Calculated properties

## SrRu₂As₂ [I4/mmm, #139]
HSE06 results
theoretical band gap: 0.00 eV
expt.: band gap 0 eV (a metal, no gap)

## Mo₄Cu [I4/m, #87]
PET-OMat-S (machine-learned potential) results
remark: without LO-TO splitting
top optical phonon: 222 cm-1

## In2BP3 [I-4m2], +1.5% uniaxial strain along [001]
TPSS results
theoretical band gap: 0.34 eV

## GeSi₅ [I4̄m2, #119], 3 GPa
vdW-DF3-opt2 results
volume: 20.0 Å³/atom

## ScGa₂N₃ [Imm2, #44]
PBEsol results
shear modulus (Hill average): 62.74 GPa
Young's modulus (Hill average): 167.5 GPa
Poisson's ratio (Hill average): 0.335
longitudinal speed of sound in a polycrystal: 7.045 km/s
transverse speed of sound in a polycrystal: 3.509 km/s

## CaLaPdCu [F4̄3m, #216]
HSE12 results
theoretical band gap: 0.00 eV

## RbNaZnS2 [C2/c], +5.4% shear strain between [010] and [100]
r²SCAN results
static permittivity: 9.7

## Sn₃InO [Pm3̄m, #221], +1% isotropic strain within the (001) plane
HSE06 results
density of states within about 0.2 eV of the Fermi level: 0.373 states/eV per atom
energy relative to the unstrained cell: 1.471 meV/atom
mean in-plane stress, positive in tension: 1.071 GPa

## SrMgCu2Ga2 [P-3m1]
optB88-vdW results
volume: 19.7 Å³/atom

## Nb₂TaIr [P4₂/mmc, #131]
LDA results
volume: 16.6 Å³/atom

## Ag₂CdSiTe₄ [I4̄2m, #121], lattice parameters set to Ag₂ZnSiTe₄ values
PBE0 results
theoretical smallest direct gap: 1.844 eV

## BaHfAs2O8 [C2/m]
SevenNet-0+D3(BJ) (machine-learned potential) results
lowest optical phonon at the zone centre (negative if imaginary): 20.57 cm⁻¹